| crystal | symmetry | method | result | measured |
|---|---|---|---|---|
| Cd1 K2 O2 | I4/mmm | r2SCAN+rVV10 | magnetization M 0.00 μB per atom | - |
| CeOs2Ir2B4 | P-4 | PBE | largest atom-resolved magnetic moment 0.45 μ_B; μ0M 0.03 T; magnitude of the spin polarisation of the Fermi-level density of states 26 %; energetic preference for ferromagnetism over the lowest-lying alternative ordering 1 meV per magnetic atom | - |
| O6 Pb2 Tc1 V1 | Cc | r2SCAN+U | average volume per atom 13.6 Å^3/atom | - |
| B1 rubidium hydride | - | r2SCAN+rVV10 | calculated energy gap 3.24 eV | optical gap 4.91 eV (at an unstated temperature, by optical transmission) |
| H5 N3 O12 S7 | P1 | r2SCAN+D4 | calculated energy gap 3.13 eV | - |
| Fe1 Ir1 La1 O6 | P312 | r2SCAN+U | heat of formation -1.93 eV per atom | - |
| Ga3 K2 | I4/mmm | PBE | average volume per atom 28.7 Å^3/atom | - |
| lead(IV) sulfide | P-3m1 | r2SCAN+rVV10 | heat of formation -0.09 eV per atom | - |